Simulation summary

| Formula | Symmetry | Functional | Remark | Result | measured |
|---|---|---|---|---|---|
| ZnAgPS4 | I-4 | PBEsol | - | elastic tensor component C13 37.23 GPa; elastic tensor component C33 60.84 GPa; elastic tensor component C44 23.76 GPa; Poisson's ratio (Voigt–Reuss–Hill average) 0.312; polycrystalline longitudinal sound velocity 4.168 km/s; transverse elastic wave velocity in the polycrystal 2.181 km/s | - |
| IrPbKH6 | P3m1 | PBEsol | - | elastic tensor component C13 6.50 GPa; elastic tensor component C33 18.63 GPa; elastic tensor component C44 4.34 GPa; Poisson's ratio (Voigt–Reuss–Hill average) 0.284 | - |
| Cr2SbTe6 | P-31m | r²SCAN | not the ground state | elastic tensor component C13 24.18 GPa; elastic tensor component C33 33.27 GPa; elastic tensor component C44 6.61 GPa; largest atomic spin magnetic moment 3.109 μB; Poisson's ratio (Voigt–Reuss–Hill average) 0.341; polycrystalline longitudinal sound velocity 2.802 km/s | - |
| Co2FeScC | P4/mmm | PBEsol | - | elastic tensor component C13 126.4 GPa; elastic tensor component C33 459.6 GPa; elastic tensor component C44 105.5 GPa; largest atomic spin magnetic moment 0.508 μB; Poisson's ratio (Voigt–Reuss–Hill average) 0.279; polycrystalline longitudinal sound velocity 7.445 km/s | - |
| In2CuMn | P4/mmm | HSE06 | doubtful: it relaxed to a cell whose proportions differ from the given one's by over 8% | elastic tensor component C13 44.87 GPa; elastic tensor component C33 74.30 GPa; elastic tensor component C44 4.52 GPa; largest atomic spin magnetic moment 4.395 μB; ΔH_mix relative to MnIn (P4/mmm) and CuIn (P4/mmm) 3.827 meV atom⁻¹; Poisson's ratio (Voigt–Reuss–Hill average) 0.401 | - |
| Ni3Ru7 | P-6m2 | PBEsol | - | elastic tensor component C13 173.2 GPa; elastic tensor component C33 517.5 GPa; elastic tensor component C44 129.8 GPa; largest atomic spin magnetic moment 0.557 μB; Poisson's ratio (Voigt–Reuss–Hill average) 0.281 | - |
| AlPtY2 | P4/mmm | PBEsol | - | elastic tensor component C13 67.41 GPa; elastic tensor component C33 101.2 GPa; elastic tensor component C44 48.38 GPa; Poisson's ratio (Voigt–Reuss–Hill average) 0.305; polycrystalline longitudinal sound velocity 4.263 km/s; transverse elastic wave velocity in the polycrystal 2.258 km/s | - |
| Ga4Co3Fe | P4/mmm | PBEsol | - | elastic tensor component C13 154.8 GPa; elastic tensor component C33 292.3 GPa; elastic tensor component C44 125.7 GPa; largest atomic spin magnetic moment 0.238 μB; Poisson's ratio (Voigt–Reuss–Hill average) 0.295 | - |
| CoBaGe | P4/nmm | PBEsol | - | elastic tensor component C13 14.80 GPa; elastic tensor component C33 20.78 GPa; elastic tensor component C44 5.99 GPa; largest atomic spin magnetic moment 0.026 μB; Poisson's ratio (Voigt–Reuss–Hill average) 0.250 | - |
| AcTlSe2 | R-3m | PBEsol | - | elastic tensor component C13 28.17 GPa; elastic tensor component C33 48.38 GPa; elastic tensor component C44 24.18 GPa; Poisson's ratio (Voigt–Reuss–Hill average) 0.286; polycrystalline longitudinal sound velocity 2.913 km/s; transverse elastic wave velocity in the polycrystal 1.596 km/s | - |
| Sc5Al3N8 | R-3m | PBEsol | - | elastic tensor component C13 96.82 GPa; elastic tensor component C33 490.2 GPa; elastic tensor component C44 145.8 GPa; Poisson's ratio (Voigt–Reuss–Hill average) 0.218 | - |
| K3InBr4 | I4/mmm | PBEsol | - | elastic tensor component C13 5.64 GPa; elastic tensor component C33 39.06 GPa; elastic tensor component C44 4.16 GPa; Poisson's ratio (Voigt–Reuss–Hill average) 0.303; polycrystalline longitudinal sound velocity 2.869 km/s; transverse elastic wave velocity in the polycrystal 1.524 km/s | - |
| Hg2Cd2MgS5 | I-4m2 | PBEsol | - | elastic tensor component C13 53.42 GPa; elastic tensor component C33 69.31 GPa; elastic tensor component C44 24.96 GPa; Poisson's ratio (Voigt–Reuss–Hill average) 0.371; polycrystalline longitudinal sound velocity 3.872 km/s; transverse elastic wave velocity in the polycrystal 1.751 km/s | - |
| La2SeF2Cl2 | R-3m | rVV10 | - | elastic tensor component C13 21.23 GPa; elastic tensor component C33 35.72 GPa; elastic tensor component C44 16.34 GPa; Poisson's ratio (Voigt–Reuss–Hill average) 0.279 | - |
| MoGd6O12 | R-3 | PBEsol | - | elastic tensor component C13 94.82 GPa; elastic tensor component C33 247.6 GPa; elastic tensor component C44 68.32 GPa; largest atomic spin magnetic moment 6.831 μB; Poisson's ratio (Voigt–Reuss–Hill average) 0.308 | - |
| MnTi2F9 | P-3m1 | PBEsol | - | elastic tensor component C13 79.31 GPa; elastic tensor component C33 115.7 GPa; elastic tensor component C44 59.93 GPa; largest atomic spin magnetic moment 4.292 μB; Poisson's ratio (Voigt–Reuss–Hill average) 0.333 | - |
| Zn2Be2MgS5 | R3m | PBEsol | - | elastic tensor component C13 46.52 GPa; elastic tensor component C33 165.5 GPa; elastic tensor component C44 23.26 GPa; Poisson's ratio (Voigt–Reuss–Hill average) 0.318; polycrystalline longitudinal sound velocity 6.249 km/s; transverse elastic wave velocity in the polycrystal 3.229 km/s | - |
| Cu3AgNi | R3m | PBEsol | - | elastic tensor component C13 105.1 GPa; elastic tensor component C33 269.9 GPa; elastic tensor component C44 48.34 GPa; largest atomic spin magnetic moment 0.180 μB; Poisson's ratio (Voigt–Reuss–Hill average) 0.343; polycrystalline longitudinal sound velocity 4.999 km/s | - |
| Cu2Sb-type AlMnGe | P4/nmm | PBEsol | - | elastic tensor component C13 82.28 GPa; elastic tensor component C33 268.1 GPa; elastic tensor component C44 68.04 GPa; largest atomic spin magnetic moment 1.766 μB; Poisson's ratio (Voigt–Reuss–Hill average) 0.294; polycrystalline longitudinal sound velocity 6.132 km/s | ordered moment 1.4 μB (powder, for Mn, neutron diffraction) |
| MoCoNi2 | I4/mmm | PBEsol | - | elastic tensor component C13 207.1 GPa; elastic tensor component C33 382.8 GPa; elastic tensor component C44 156.9 GPa; Poisson's ratio (Voigt–Reuss–Hill average) 0.310; polycrystalline longitudinal sound velocity 6.536 km/s; transverse elastic wave velocity in the polycrystal 3.432 km/s | - |
| Ni4Pt4CoFe | P4mm | PBEsol | - | elastic tensor component C13 197.9 GPa; elastic tensor component C33 305.8 GPa; elastic tensor component C44 136.2 GPa; largest atomic spin magnetic moment 2.791 μB; Poisson's ratio (Voigt–Reuss–Hill average) 0.312; polycrystalline longitudinal sound velocity 5.076 km/s | - |
| Mn3Au4 | I4/mmm | PBEsol | not the ground state | elastic tensor component C13 127.4 GPa; elastic tensor component C33 212.0 GPa; elastic tensor component C44 78.77 GPa; largest atomic spin magnetic moment 3.853 μB; Poisson's ratio (Voigt–Reuss–Hill average) 0.374 | - |
| Ni3Pd2 | R-3m | PBEsol | - | elastic tensor component C13 133.8 GPa; elastic tensor component C33 361.9 GPa; elastic tensor component C44 73.86 GPa; largest atomic spin magnetic moment 0.775 μB; Poisson's ratio (Voigt–Reuss–Hill average) 0.324; polycrystalline longitudinal sound velocity 5.567 km/s | - |
| AuCa2Sr | P4mm | PBEsol | - | elastic tensor component C13 18.18 GPa; elastic tensor component C33 33.64 GPa; elastic tensor component C44 14.73 GPa; Poisson's ratio (Voigt–Reuss–Hill average) 0.289; polycrystalline longitudinal sound velocity 3.081 km/s; transverse elastic wave velocity in the polycrystal 1.678 km/s | - |
| Co11Ir | P-6m2 | PBEsol | - | elastic tensor component C13 128.9 GPa; elastic tensor component C33 447.7 GPa; elastic tensor component C44 109.6 GPa; largest atomic spin magnetic moment 1.667 μB; Poisson's ratio (Voigt–Reuss–Hill average) 0.285 | - |
| PtRuW2 | I4/mmm | PBEsol | - | elastic tensor component C13 218.0 GPa; elastic tensor component C33 569.2 GPa; elastic tensor component C44 220.1 GPa; Poisson's ratio (Voigt–Reuss–Hill average) 0.273; polycrystalline longitudinal sound velocity 5.531 km/s; transverse elastic wave velocity in the polycrystal 3.090 km/s | - |
| EuRu2Si2 | I4/mmm | PBEsol | - | elastic tensor component C13 81.89 GPa; elastic tensor component C33 174.0 GPa; elastic tensor component C44 71.86 GPa; largest atomic spin magnetic moment 6.661 μB; Poisson's ratio (Voigt–Reuss–Hill average) 0.260; polycrystalline longitudinal sound velocity 5.286 km/s | - |
| SnHgCs2Te4 | I-42m | PBEsol | - | elastic tensor component C13 7.64 GPa; elastic tensor component C33 41.62 GPa; elastic tensor component C44 5.56 GPa; Poisson's ratio (Voigt–Reuss–Hill average) 0.300; polycrystalline longitudinal sound velocity 2.096 km/s; transverse elastic wave velocity in the polycrystal 1.120 km/s | - |
| Co2IrTi3 | P-3m1 | PBEsol | - | elastic tensor component C13 141.7 GPa; elastic tensor component C33 306.0 GPa; elastic tensor component C44 62.64 GPa; largest atomic spin magnetic moment 1.192 μB; Poisson's ratio (Voigt–Reuss–Hill average) 0.344; polycrystalline longitudinal sound velocity 5.586 km/s | - |
| VAgAl2 | P4/mmm | PBEsol | - | elastic tensor component C13 96.02 GPa; elastic tensor component C33 173.3 GPa; elastic tensor component C44 62.11 GPa; Poisson's ratio (Voigt–Reuss–Hill average) 0.308; polycrystalline longitudinal sound velocity 5.907 km/s; transverse elastic wave velocity in the polycrystal 3.112 km/s | - |
| TlScGeCl6 | P312 | PBEsol | - | elastic tensor component C13 13.68 GPa; elastic tensor component C33 16.30 GPa; elastic tensor component C44 8.05 GPa; Poisson's ratio (Voigt–Reuss–Hill average) 0.353; polycrystalline longitudinal sound velocity 2.819 km/s; transverse elastic wave velocity in the polycrystal 1.344 km/s | - |
| AlFe3Ge | R-3m | PBEsol | - | elastic tensor component C13 73.18 GPa; elastic tensor component C33 288.4 GPa; elastic tensor component C44 60.15 GPa; largest atomic spin magnetic moment 1.716 μB; Poisson's ratio (Voigt–Reuss–Hill average) 0.299; polycrystalline longitudinal sound velocity 6.130 km/s | - |